Computed values

Within B3LYP, hexagonal close-packed Tm is found to have a Debye temperature TD of 188 K. As measured, it has a Debye temperature of 200 K (compiled low-temperature limit).

Within r2SCAN+D3, jeppeite (K2Ti6O13) (#12) is found to have a lattice parameter a of 15.526 Å, a lattice parameter b of 3.779 Å, a c of 9.112 Å and a β of 99.64 deg.

Within HSE06, corrected for spin-orbit coupling, demicheleite-(Br) (BiSBr) (Pnma) is found to have a calculated min. direct gap of 1.91 eV. Measurements on BiSBr (Pnma) find a smallest direct gap of 2.25 eV (nanostructure, optical absorption).

Magnéli phase V4O7 was studied in BEEF-vdW, where its net magnetic moment μ equals 0.55 μB/atom.

wurtzite MgTe (P63mc) was studied in HSEsol, where its calculated min. direct gap equals 3.28 eV. When it is measured, the band gap is 3.49 eV (β, wurtzite, direct).

TbFeO3 (#62) was studied in BLYP, where its lattice parameter a equals 5.731 Å, its lattice parameter b equals 7.746 Å and its c equals 5.369 Å. In experiments on it, a = 5.602, b = 7.635, c = 5.326 Å (diffraction, on the paper's own axes).

rutile-type CoF2 was studied in r2SCAN (remark: in its own antiferromagnetic order), where its net magnetic moment μ equals 0.00 μB/atom.

Li(H2SeO3)(HSeO3) (#7) was studied in vdW-DF-cx, where its average volume per atom equals 10.7 Å^3/atom. In the lab, it shows a volume of 10.82 Å³/atom (diffraction).

Within rev-vdW-DF2, RbCaF3 (#221) is found to have a K0 of 52 GPa. In the lab, it shows a bulk modulus of 50.33 GPa (perovskite, 298 K, adiabatic, ultrasonic pulse).

Within PBE0, Ta3N5 (#63) is found to have an ω_max(Γ) with LO-TO splitting of 982 cm-1.

orthorhombic SnSe (#62) was studied in HSE06 (remark: of the electrons alone, at long wavelengths), where its index of refraction (n) equals 3.67 and its Δn equals 0.225. As measured, it has a refractive index of 3.8 (at 589 nm).

Within revTPSS, alpha-Cr is found to have a lattice parameter a of 2.846 Å. When it is measured, a = 2.88 Å.

Within r2SCAN, BiTeI (#156) is found to have a ΔEf of -0.43 eV per atom. Experiment gives it a formation enthalpy of -82.58 kJ/mol (298 K, EMF data of Aliev and Babanly 2008).

Within PBEsol, hydroxyl topaz (Al2SiO4(OH)2) (#62) is found to have an average volume per atom of 8.1 Å^3/atom.

Pb4V2O4(Se2O5)(SeO3)4 (#43) was studied in HSE06, corrected for spin-orbit coupling, where its calculated band gap equals 3.74 eV.

Within r2SCANh, rock-salt EuS (Fm-3m) is found to have a C33 of 131 GPa, a C44 of 29.1 GPa and a C66 of 29.1 GPa. Experiment gives it a C44 of 27.3 GPa (cubic, 77 K).